Calculated properties

| compound | space group | case | observed | functional | calculated Eg^dir [eV] |
|---|---|---|---|---|---|
| ordered In0.5Al0.5N | Pmn2_1 | under 1.5 GPa | In0.5Al0.5N (alloy, wurtzite, P63mc): optical gap 2.56 eV (film, sputtered on sapphire, degenerate n-type 10^20-10^21 cm-3, Burstein-Moss shifted) | HSE03 | 1.887 |
| WMoSe4 | - | sheet, +0.8% biaxial strain in its plane | - | DFT (PBE) | 1.403 |
| ScTaO4 | I-4m2 | - | - | LAK | 3.678 |
| ordered AlSe0.75S0.25 | P-6m2 | - | - | PBE+D3 | 2.077 |
| LiSbSe2 | Cm | +3% (001) biaxial strain | - | DFT (r2SCAN) | 0.241 |
| ordered Cd0.25Mg0.75O | Cm | +5.4% shear deformation between [010] and [001] | - | DFT (PBE) | 1.792 |
| silica | I4_1/amd | - | SiO2 (P42/mnm): optical gap 8.75 eV (single crystal, 290 K, optical absorption threshold) | DFT (PBEsol) | 6.394 |
| lithium hydrosulfide | Pmc2_1 | -3% axial strain in the [010] direction | - | TASK | 4.939 |
| paraelectric lithium niobate | R-3c | under 5 GPa | LiNbO3 (R3c) at ambient pressure: smallest direct gap 4.12 eV (optical absorption) | HSE06@PBE | 4.676 |
| Ti2SrGeO6 | P4/mmm | in the unit cell of SrTi2SnO6 | - | hybrid DFT (HSE06) | 3.576 |
| GaAl3B2N6 | P1 | in the unit cell of Al3InB2N6 | - | MS2 | 4.284 |
| ordered In0.5Al0.5Se | Cm | +2% axial strain in the [100] direction | - | PBE0@PBE | 2.225 |
| zinc-blende aluminum phosphide | F-43m | +1.12% shear deformation between [110] and [001] | unstrained AlP (zincblende, F-43m): smallest direct gap 3.62 eV (298 K) | DFT (r2SCAN) | 3.849 |
| 2H-WSe2 | P63/mmc | - | smallest direct gap 1.73 eV (2H) | PBE+D3(BJ) | 1.561 |
| w-aluminum nitride | - | in the unit cell of WN | unstrained AlN (P63mc): band gap 6.28 eV | DFT (r2SCAN) | 1.516 |
| Zn2HgCdS4 | P3m1 | +3% (0001) biaxial strain | - | DFT (r2SCAN) | 1.123 |
| ZrSSe | P3m1 | - | - | PBE+D3(BJ) | 1.206 |
| matlockite-type SrFBr | P4/nmm | - | - | HSE06@PBE | 6.398 |
| VTaO5 | Cmcm | - | - | DFT (PBEsol) | 0.956 |
| BiSbSe2Te | R3m | +1.2% biaxial strain in the (0001) plane | unstrained BiSbSe2Te (tetradymite solid solution, R-3m): band gap 0.3 eV (77 K, scanning tunneling spectroscopy) | B3LYP | 0.971 |
| chalcopyrite zinc silicon arsenide | - | - | smallest direct gap 2.13 eV (chalcopyrite, 298 K) | HSE06@PBE | 1.635 |
| CdK2F2I2 | P4/mmm | - | - | LDA (VWN) | 2.455 |
| Sc2GeSiO7 | Cm | - | - | DFT (PBE) | 4.647 |
| AuRbSe | Cmcm | +4.5% (001) biaxial strain | - | DFT (LDA) | 1.804 |